Calculated properties

Hf2CN (P4/mmm), +1% biaxial strain in the (100) plane by WC => DOS within ~0.2 eV of EF 0.229 states/eV per atom, ⟨vF⟩ 8.770 10⁵ m/s
alpha-CaAlF5 (C2/c), +3% shear strain between [001] and [010] by SevenNet-0 (machine-learned potential) => energy relative to the unstrained structure 1.961 meV/atom, shear stress 1.538 GPa
Nb3Mo3Co7 (R3m) by DFT-r2SCAN => DOS within ~0.4 eV of EF 1.132 states/eV per atom
alpha-Ti (P63/mmc) by DFT-PBE => average volume per atom 17.4 Å3/atom; vs experiment: volume 17.64 Å³/atom (diffraction)
trigonal Sc3InGa2N6 (P3m1, no. 156), biaxial ε∥ = -1.2%, (0001) plane by DFT-PBEsol => lowest q = 0 optical phonon frequency ν_opt (minus sign if imaginary) 76.20 cm-1, average high-frequency dielectric constant 9.514, mean long-wavelength refractive index 3.084
monoclinic W3GeSi5 (Cm, no. 8), biaxial ε∥ = -1%, (010) plane by DFT-PBEsol => lattice constant a 11.93 Å, unit cell dimension b 4.573 Å, lattice parameter c 4.504 Å, crystal density 10.52 g/cm³, average nearest-neighbour interatomic distance 2.574 Å, shortest Ge–X distance (X in the first shell) 2.604 Å
monoclinic MnNiP2S6 (C2, no. 5) by PBE0 => magnetic moment 0.30 μ_B/atom
spinel zinc manganite, -2.4% [001] uniaxial strain by DFT-PBEsol (remark: not the ground state) => highest spin magnetic moment among all atomic sites 3.614 μ_B, energy relative to the unstrained structure 2.324 meV/atom, uniaxial stress (+ tensile, − compressive) -2.639 GPa
rhombohedral octalithium stannate (Li8SnO6) (R-3, no. 148), under an applied pressure of 9 GPa by MACE-MPA-0 (machine-learned potential) => average volume per atom 8.5 Å3/atom; vs experiment: Li8SnO6 (R-3) at ambient pressure: volume 8.77 Å³/atom (diffraction)
hexagonal AgAu4Pd (P-6m2, no. 187) by DFT-PBE => E_f 0.00 eV per atom
rhombohedral NaAgClBr (R3m, no. 160) by DFT-PBEsol => lowest q = 0 optical phonon frequency ν_opt (minus sign if imaginary) 72.78 cm-1, average high-frequency dielectric constant 3.871, mean long-wavelength refractive index 1.968, optical birefringence (extraordinary minus ordinary) -0.095
rhombohedral SnLa2TiO6 (R-3, no. 148) by DFT-PBE (remark: without LO-TO splitting) => ω_max(Γ) 603 cm-1